r²SCAN+rVV10 run on monoclinic molybdenum oxydichloride (C2/m) finished: formation enthalpy = -1.57 eV per atom; vs measured: formation enthalpy -126 kcal/mol, or -1.37 eV/atom (298 K)
r²SCAN0 run on montebrasite (LiAl(PO4)(OH)) finished: lattice constant a = 5.004 Å, lattice parameter b = 5.157 Å, cell length c = 7.000 Å, unit-cell parameter α = 106.54 degrees, interaxial angle β = 109.41 degrees, lattice angle γ = 97.82 degrees; vs measured: a = 5.18, b = 7.15, c = 5.04 Å (triclinic montebrasite, structure determination from earlier work, on the paper's own axes)
HSE06 hybrid DFT run on monoclinic violet tungsten oxide (P2/m) finished: site-resolved spin magnetic moment of W = 0.07 μB
r²SCANh run on berthierite (FeSb2S4) finished: site-resolved spin magnetic moment of Fe = 3.50 μB
optB86b-vdW run on inverse spinel magnesium ferrite (Imma) finished: lattice constant a = 5.868 Å, lattice parameter b = 5.962 Å, cell length c = 8.287 Å
DFT-LDA run on wurtzite silver iodide finished: lattice constant a = 4.490 Å, cell length c = 7.331 Å; vs measured: a = 4.592, c = 7.512 Å (β, wurtzite, 300 K)
vdW-DF-cx run on α-titanium silicon carbide finished: volume = 11.8 Å³ per atom; vs measured: volume 12.06 Å³/atom (diffraction)
r2SCAN meta-GGA run on orthorhombic arsenic pentoxide finished: lattice constant a = 4.650 Å, lattice parameter b = 8.471 Å, cell length c = 8.716 Å; vs measured: a = 4.626, b = 8.45, c = 8.646 Å (diffraction, on the paper's own axes)